Calculated properties

Within band alignment in G0W0 (on r2SCAN's bands), a (100)-oriented surface of InBiS (C2/m) is found to have an IP (G0W0) of 5.39 eV, a depth of the G0W0 quasiparticle conduction band edge below the vacuum level of 4.52 eV, a VBO for holes coming from CdTe (G₀W₀, most stable face) of -0.90 eV, a G0W0 limiting barrier height from CdTe of -0.90 eV and a ΔEc relative to CdTe (G0W0, most stable surface) of -0.03 eV.
Pd5MnGe (P4/mmm) was studied in DFT-r2SCAN, where its calculated density equals 10.10 g/cm^3, its E_hull (compound itself excluded from the hull) equals 3 meV per atom, its E_coh per atom equals 4.39 eV per atom and its DOS at the Fermi level equals 0.28 per eV per atom.
Within DFT (LDA), α-Sn3Co is found to have a heat of formation of -0.12 eV per atom.
A (100)-oriented surface of Co7Fe (Im-3m) was studied in DFT-r2SCAN, where its specific surface energy equals 2.72 J m-2.
V16PdBi15O64 (Imm2) was studied in DFT-r2SCAN (remark: the magnetic order is undecided), where its largest atomic magnetic moment equals 0.54 Bohr magnetons and its saturation magnetization equals 0.01 T.
Sc3Ni2Ir (P4/mmm) was studied in r2SCAN+rVV10, where its B0 equals 138 GPa.
Within DFT-r2SCAN, Rh6CeGe4 (P-6m2) is found to have a mean atomic volume of 15.6 A^3/atom.
Mo4Gd2LiKO16 (C2/c) was studied in DFT-r2SCAN, where its mean atomic volume equals 13.4 A^3/atom.
A (11-3)-oriented surface of double perovskite WMgCa2O6 was studied in DFT-r2SCAN, where its specific surface energy equals 1.31 J m-2.
A (010)-oriented surface of SrPt7S8O32 (P-1) was studied in DFT-r2SCAN (remark: may be polar), where its specific surface energy equals 0.65 J m-2.
A (010)-oriented surface of Sc2LiO3 (Immm) was studied in r2SCAN+rVV10, where its vacuum work function equals 2.89 eV.
Within r2SCAN, for its lowest face, Ba4Nb3O10 (I4/mmm) is found to have a surface energy of 0.48 J m-2.
La4PS3 (I4/mmm) was studied in r2SCAN+rVV10, where its B0 equals 85 GPa.
Within r2SCAN+rVV10, Zn2BeO3 (Imm2) is found to have a calculated Eg^dir of 2.28 eV.
As measured, CrSi2 (P6222) has a smallest direct gap of 0.67 eV (optical absorption). C40 CrSi2 (P6222) (start: r²SCAN) was studied in G₀W₀@r2SCAN, where its smallest direct quasiparticle gap from G0W0 on top of r2SCAN equals 0.77 eV and its minimum direct gap minus fundamental gap from G0W0 on top of r2SCAN equals 0.23 eV.
Within DFT-r2SCAN, Bi2SrKO6 (I-42m) is found to have a B0 of 118 GPa.
Within DFT-r2SCAN, a (111)-oriented surface of Co7Mn (Fm-3m) is found to have an O adsorption energy (r2SCAN) of -0.602 eV.
Within DFT-r2SCAN, CaO2H2 (P21/c) is found to have a r2SCAN high-frequency relative permittivity of 2.78.
Within the study of a defect (r2SCAN, against HSE06's band edges), Ag(i) in alpha-MoZnO4 is found to have a mid-gap defect formation energy in the most favourable chemical-potential limit of 0.38 eV and a ΔEf of the interstitial (EF at mid-gap, μ of the pure element) of 0.38 eV.
Within DFT-r2SCAN, Pd5YTe (P4/mmm) is found to have a γ (most stable face and termination) of 0.19 J m-2 and a work function of the most stable termination of the lowest-energy surface of 4.62 eV.
CuAl2-type Ta2Ni (I4/mcm) was studied in DFT-r2SCAN, where its modulus of rigidity equals 98 GPa and its tensile modulus equals 258 GPa.
Within DFT-HSE06, Cu2GaBSe4 (I-4) is found to have a calculated Eg^dir of 2.17 eV.
In the lab, VHgAgO4 (C2) shows a volume of 14.04 Å³/atom (293 K, diffraction). Within DFT-r2SCAN, VHgAgO4 (C2) is found to have a mean atomic volume of 14.2 A^3/atom.
A (111)-oriented surface of IrSrO4 (C2/c) was studied in DFT-r2SCAN, where its Ead of H2O on a metal(loid) cation equals -0.87 eV, its Ead of NH3 on a metal(loid) cation equals -0.76 eV and its H2O adsorption energy minus NH3 adsorption energy on a metal/metalloid cation equals -0.11 eV.